Calculated properties

When Al (Fm-3m) is measured, the volume is 16.41 Å³/atom (diffraction). With revPBE, we obtain for dhcp aluminium an average volume per atom of 16.4 Å³ per atom.
With PET-MAD-S 1.6 (machine-learned potential), we obtain for trigonal In₂AlSb₃ (P3m1, #156) an average volume per atom of 33.1 Å³ per atom.
Experimentally, LaHg (Pm-3m) has a volume of 28.25 Å³/atom (diffraction). Calculations on CsCl-type LaHg (Pm3̄m, #221) with RPBE yield an average volume per atom of 30.6 Å³ per atom.
Calculations on hexagonal TaLiS₂ (P6₃/mmc, #194) with r2SCAN yield an average volume per atom of 18.7 Å³ per atom.